| Compound | Symmetry | System | experiment | Functional | Remark | Result |
|---|---|---|---|---|---|---|
| Rh2CuAl3 | P4/mmm | - | - | GGA-PBEsol | - | frequency of the lowest Γ-point optical mode (negative values denote imaginary frequencies) 113.1 cm^-1; basal-plane ρ_e-ph at 300 K 6.972 micro-ohm cm; phonon-induced electrical resistivity in the c direction at 300 K 6.255 micro-ohm cm; e-ph coupling constant 0.161; electron mean free path at 300 K 32.79 nm |
| SiTe | Cmc21 | -1% biaxial strain in the (010) plane | - | r2SCAN+D3(BJ) | - | distance from Si to its farthest first-shell neighbor 2.525 Å; out-of-plane strain ε_⊥ for the (010) orientation 0.935 % |
| NbP2 | C2/m | under biaxial strain of -0.5% in the (001) plane | - | AM05 | - | average volume per atom 15.4 Å³ per atom |
| Bi3AsO4F4 | P1 | - | - | DD-RSH-CAM | - | calculated E_g 5.67 eV |
| Zr3NbC2N2 | P-6m2 | - | - | rev-vdW-DF2 | - | near-Fermi-level density of states (DOS, window half-width ≈ 0.2 eV) 0.373 states/eV per atom |
| Cs5AuO2S | P4/mmm | - | - | r²SCAN | - | average volume per atom 36.8 Å³ per atom |
| Al7As4Sb3 | R3m | - | - | PET-OMat-S+D3(BJ) (machine-learned potential) | - | heat of formation -0.22 eV per atom |
| PCl3 | P63 | at 1.5 GPa | - | rVV10 | without LO-TO splitting | highest-frequency Γ mode without LO–TO splitting 467 cm^-1 |
| In2GaTeSe2 | P3m1 | under uniaxial strain of -1.6% in the [11-20] direction | - | rVV10 | - | average volume per atom 30.7 Å³ per atom |
| SnSi4C | Cm | - | - | HSE | - | calculated E_g 0.00 eV |
| SrCaAu2Ga2 | P-3m1 | +1.5% uniaxial strain along [1-100] | - | r²SCAN | - | average volume per atom 23.3 Å³ per atom |
| Ta2Zr4C3 | P3m1 | - | - | SevenNet-0 (machine-learned potential) | - | B_0 164 GPa |
| B6P5N | P-62m | - | - | rVV10 | - | heat of formation -0.12 eV per atom |
| Mg3Zn2Se2Te3 | R3m | +3% biaxial strain in the (10-10) plane | - | GGA-PBEsol | - | out-of-plane strain ε_⊥ for the (10-10) orientation -2.682 % |
| ordered Y2Hf0.5Zr0.5N3 | C2/m | under biaxial strain of -3.6% in the (001) plane | - | GGA-PBEsol | without LO-TO splitting | highest-frequency Γ mode without LO–TO splitting 603 cm^-1 |
| MgGa2Se4 | I-42m | on the lattice of MgAl2Se4 | unstrained MgGa2Se4 (defect chalcopyrite-like, tetragonal, I-4): band gap = 2.96 eV (powder, 300 K, UV-Vis-NIR diffuse reflectance) | evGW0@r2SCAN | - | calculated direct band gap 2.715 eV |
| MgMn4Sn | F-43m | - | - | N12 | - | average volume per atom 12.9 Å³ per atom |
| Ca2Zn | I4/mcm | - | - | r²SCAN | doubtful: the k-mesh, or the interpolation on it, may be too coarse | a-axis length 7.470 Å; unit-cell parameter c 6.668 Å |
| Ru2Pt | Immm | - | - | HSE | - | calculated E_g 0.00 eV |
| Pb2CdSSe2 | P-3m1 | - | - | GGA-PBEsol | - | B_0 62 GPa |
| Cs2AgAlCl6 | Fm-3m | lattice parameters set to Cs2KAlCl6 values | - | M08-SO | - | calculated E_g 6.51 eV |
| ordered CaSn0.5Ge0.5P2 | I-4 | - | - | GGA-PBEsol | - | conduction-band effective mass 1.36 m_0 |
| CaSnS3 | R-3c | - | CaSnS3 (orthorhombic, Pnma): band gap = 1.72 eV (film) | LDA (VWN) | - | calculated direct band gap 0.431 eV |
| Na2MnSnBr6 | R3 | - | - | DFT-LDA | - | maximum site-projected spin moment 4.256 μB |
| Sn5Pb3Si2 | Cm | - | - | GGA-PBEsol | - | near-Fermi-level density of states (DOS, window half-width ≈ 0.2 eV) 0.138 states/eV per atom |
| Ir5Pt3 | P4/mmm | - | - | PET-MAD-S 1.6 (machine-learned potential) | without LO-TO splitting | highest-frequency Γ mode without LO–TO splitting 200 cm^-1 |
| BaIrGeO6 | P312 | - | - | GGA-PBEsol | not the ground state; doubtful; without LO-TO splitting | highest-frequency Γ mode without LO–TO splitting 694 cm^-1 |
| Na3LuI6 | R3 | - | - | HSE | - | heat of formation -1.53 eV per atom |
| Sn2PtS4Se2 | P3m1 | - | - | DFT-LDA | doubtful: it includes the strain energy of another functional's geometry | heat of formation -0.45 eV per atom |
| RbLiSnCl6 | P312 | - | - | r²SCAN | - | static dielectric constant 5.7 |
| ordered Zn0.2Cd0.8S0.2Se0.8 | Imm2 | - | - | PET-OMat-S (machine-learned potential) | without LO-TO splitting | highest-frequency Γ mode without LO–TO splitting 254 cm^-1 |
| ScTiS | P4/nmm | - | - | SevenNet-0 (machine-learned potential) | - | B_0 81 GPa |